Calculations on tetragonal intermetallic ZrScAg₈ (P4/m) with GGA-PBEsol yield an average volume per atom of 17.3 Å³/atom.
With Stillinger-Weber (force field), we obtain for trigonal Zn₄Hg₂S₃Se₃ (P3m1) an average volume per atom of 23.0 Å³/atom.
Calculations on tetragonal TiRb₂Cl₄Br₂ (I4/mmm) with GGA-PBEsol yield an average volume per atom of 28.6 Å³/atom.
Calculations on monoclinic Al₂In₃SbTe₆ (C2/m) with HSE yield an average volume per atom of 30.1 Å³/atom.
With r²SCAN, we obtain for trigonal SnGeSi₄ (P3m1) (at 2 GPa) an average volume per atom of 22.2 Å³/atom.
Calculations on monoclinic intermetallic Ag₁₀InSn (C2/m) (-1.5% biaxial strain in the (001) plane) with r²SCAN yield an average volume per atom of 18.0 Å³/atom.
Calculations on tetragonal magnesium gallium tin arsenide MgGa₂SnAs₄ (I-42m) with GGA-PBEsol yield an average volume per atom of 25.0 Å³/atom.
With OFR2, we obtain for alpha-ZrSi (Pnma) an average volume per atom of 17.4 Å³/atom. In experiments on it, the volume is 17.41 Å³/atom (diffraction).
With GGA-PBEsol, we obtain for rhombohedral cadmium lead fluoride CdPbF₆ (R-3) (remark: doubtful: two programs disagree under PBEsol) an average volume per atom of 16.3 Å³/atom.
With TM, we obtain for tetragonal intermetallic VFe₂ (I4/mmm) (remark: doubtful) an average volume per atom of 11.7 Å³/atom.
Calculations on zinc-blende BP (F-43m) with BLYP yield an average volume per atom of 12.1 Å³/atom. Measurements on it find a volume of 11.77 Å³/atom (diffraction).
With PET-MAD-S 1.6 (machine-learned potential), we obtain for trigonal ordered Mg₀.₁₂₅Cd₀.₈₇₅S₀.₁₂₅Se₀.₈₇₅ (P3m1) an average volume per atom of 28.1 Å³/atom.
With GGA-PBEsol, we obtain for scheelite-type VLuO₄ (at 5 GPa) an average volume per atom of 10.9 Å³/atom. In experiments on VLuO4 (I41/amd) at ambient pressure, the volume is 12.80 Å³/atom (298 K, diffraction).
With rSCAN, we obtain for cubic intermetallic MoNi₃ (Pm-3n) an average volume per atom of 11.7 Å³/atom. Measurements on MoNi3 (Pmmn) find a volume of 11.90 Å³/atom (diffraction).
With HSE, we obtain for tetragonal ordered Mg₀.₅Hg₀.₅Te (I-42d) (at 1 GPa) an average volume per atom of 33.7 Å³/atom.
With HSE06+D3(BJ), we obtain for monoclinic hafnium zirconium tin sulfide HfZrSnS₆ (Cm) (+2% biaxial strain in the (001) plane) an average volume per atom of 22.2 Å³/atom.
Calculations on InAg (P63/mmc) with HSE03 yield an average volume per atom of 23.4 Å³/atom.
Calculations on SrCaF4 (I41/amd) with r²SCAN yield an average volume per atom of 14.8 Å³/atom.
With HSE12, we obtain for tetragonal AlAuSiSe₄ (I-4) an average volume per atom of 24.2 Å³/atom.
With rMS-RPBEl, we obtain for CsTaO3 (Pm-3m) an average volume per atom of 14.2 Å³/atom.
Calculations on cubic intermetallic Au₃Cd (Pm-3m) with MACE-MPA-0 (machine-learned potential) yield an average volume per atom of 18.6 Å³/atom. In the lab, Au3Cd (P4/mmm) shows a volume of 17.46 Å³/atom (diffraction).
Calculations on hexagonal zinc sulfide ZnS (P6₃mc) (+1% uniaxial strain along [1-100]) with PET-OMAD-S (machine-learned potential) yield an average volume per atom of 19.3 Å³/atom. In the lab, unstrained ZnS (16-layer polytype, P63mc) shows a volume of 19.78 Å³/atom (diffraction).
Calculations on cubic copper silver bromide Cu₃AgBr₄ (P-43m) with PET-OMat-S (machine-learned potential) yield an average volume per atom of 25.0 Å³/atom.
With PET-MAD-S 1.6 (machine-learned potential), we obtain for rhombohedral intermetallic Zr₂Mo₃Ir (R-3m) an average volume per atom of 17.8 Å³/atom.